DFT results

* C6H18BGaO (P21/c), at 0.5 GPa: rVV10 hole mass (harmonic mean over directions) 3.736 m_e
* Au3Sn (Fm-3m): PBEsol volume 18.7 Å³/atom
* Y3Sc3RhPbSi (P-6), -1.2% biaxial strain in the (0001) plane: PET-MAD-S 1.6 (machine-learned potential) volume 23.6 Å³/atom
* Ba3Ta2CrO9 (P-3m1), +2% uniaxial strain along [0001]: MACE-MPA-0 (machine-learned potential) energy relative to the unstrained cell 2.435 meV/atom, uniaxial stress, positive in tension 2.785 GPa
* Sn3Te2Se (R32): optPBE-vdW density of states within about 0.2 eV of the Fermi level 0.343 states/eV per atom
* Sn4Cd4SeSTe6 (P-1): PET-MAD-S 1.6 (machine-learned potential) lowest optical phonon at the zone centre (negative if imaginary) -45.79 cm⁻¹
* WMoS4 (P-6m2): GFN1-xTB (tight binding) (remark: doubtful: it relaxed to a cell whose proportions differ from the given one's by over 8%) volume 17.3 Å³/atom
* CaIn2BaCl6 (R3), on the lattice of CaIn2PbCl6: PBEsol (remark: doubtful: two programs disagree under PBEsol) hole mass (harmonic mean over directions) 3.222 m_e
* LaCuO3 (R-3c): AM05 density of states within about 0.2 eV of the Fermi level 0.283 states/eV per atom
* MnNiZn6 (Fm-3m): PBEsol+DMFT (remark: not the ground state) computed band gap 0.00 eV
* SnS2 (R-3m): LDA volume 22.4 Å³/atom
* dititanium carbide (P-3m1): HSE06 volume 13.1 Å³/atom
* rutile vanadium(IV) oxide (P42/mnm), +0.75% shear strain between [110] and [001]: PBEsol+U net moment 0.33 μB/atom
* Eu3Fe2O5 (C2/m): PBE+U net moment 0.00 μB/atom
* YCo2Zn (Pmma): r²SCAN net moment 0.75 μB/atom
* USiS (P4/nmm), +1.6% biaxial strain in the (001) plane: HISS net moment 0.66 μB/atom
* Ag3TiF7 (Cm): SevenNet-0 (machine-learned potential) volume 15.6 Å³/atom
* SrCaPb2S4 (Imma): HSE06 computed smallest direct gap 2.841 eV
* lanthanum scandium oxide (P3m1): MACE-MPA-0 (machine-learned potential) volume 14.3 Å³/atom; vs lab value: LaScO3 (Pnma): volume 13.31 Å³/atom (diffraction)
* Cs4CdSc2Cl12 (R-3m): HSE06 (remark: doubtful) hole mass (harmonic mean over directions) 1.994 m_e
* Ag3TlGa2Se6 (I-4): PBEsol elastic constant C44 21.34 GPa, Poisson's ratio (Hill average) 0.368, longitudinal speed of sound in a polycrystal 3.554 km/s, transverse speed of sound in a polycrystal 1.625 km/s, elastic Debye temperature 185.0 K
* NpCuPO (P4/nmm): r²SCAN energy of formation -1.89 eV/atom
* TiRhAgAl (I-4m2): RPA@r2SCAN energy of formation -0.33 eV/atom
* AgMnZnAsTe4 (I-4), on the lattice of AgLiMnAsTe4: PBEsol+DMFT largest lasting moment of a d shell in the paramagnet 4.788 μB, largest instantaneous moment of a d shell 4.811 μB